Computed values

Within LAK, Reuss's bound, as under hydrostatic pressure, calcite (calcium carbonate) is found to have a bulk modulus of 84 GPa. In experiments on it, the bulk modulus is 73 GPa (calcite, equation of state).

Ca5(BO3)3F (Cm) was studied in r2SCAN, where its formation energy equals -3.2 eV/atom.

Ag8SiS6 (Pna21) was studied in HSEsol, where its lattice constant a equals 14.915 Å, its lattice constant b equals 7.385 Å and its lattice constant c equals 10.455 Å. When Ag8SiS6 (Pna21) is measured, a = 15.024, b = 7.428, c = 10.533 Å (diffraction, on the paper's own axes).

NaMnF3 (sodium trifluoromanganate) (Pnma) was studied in PBEsol, where its elastic constant C33 equals 92.2 GPa, its elastic constant C44 equals 20.9 GPa and its elastic constant C66 equals 25.8 GPa.

Within PBEsol, TbB2 (terbium diboride) (P6/mmm) is found to have a lattice constant a of 3.275 Å and a lattice constant c of 3.866 Å. As measured, TbB2 (P6/mmm) has a = 3.28, c = 3.86 Å (hexagonal).

Within r2SCAN+rVV10, ZnSO4·7H2O (P212121) is found to have an elastic constant C33 of 36.5 GPa, an elastic constant C44 of 11.9 GPa and an elastic constant C66 of 19.7 GPa.

Within revPBE+D3, rock salt rubidium bromide is found to have a bulk modulus of 12 GPa. When it is measured, the bulk modulus is 13 GPa (rocksalt, 293 K).

Cs2HgCl4 (Pnma) was studied in PBE, where its lattice constant a equals 10.023 Å, its lattice constant b equals 7.805 Å and its lattice constant c equals 14.145 Å. In experiments on Cs2HgCl4 (Pnma), a = 9.814, b = 7.602, c = 13.42 Å (295 K, diffraction, on the paper's own axes).

Within r2SCANh, CsCuS6 (P-1) is found to have a lattice constant a of 7.292 Å, a lattice constant b of 10.834 Å, a lattice constant c of 11.261 Å, a cell angle α of 74.44 degrees, a cell angle β of 84.98 degrees and a cell angle γ of 78.09 degrees.

Cr5Si3 (I4/mcm) was studied in SCAN, where its spin moment of Cr equals 2.21 μB and its spin moment of Si equals 0.00 μB.

Within B3LYP, CsInCl3 (I4/m) is found to have a calculated band gap of 3.3 eV. When CsInCl3 (I4/m) is measured, the optical gap is 3.0 eV (charge-ordered distorted double perovskite, 300 K, optical absorbance).

Within r2SCAN0, rutile-type cobalt difluoride is found to have an elastic constant C33 of 220 GPa, an elastic constant C44 of 42.0 GPa and an elastic constant C66 of 96.5 GPa.